Benchmark for YbMgSn (P-62m)

Lattice constant a
- calculated, r2SCAN: 7.571 Å
- experiment: 7.645 Å (powder X-ray diffraction)

Lattice constant c
- calculated, r2SCAN: 4.677 Å
- experiment: 4.696 Å (powder X-ray diffraction)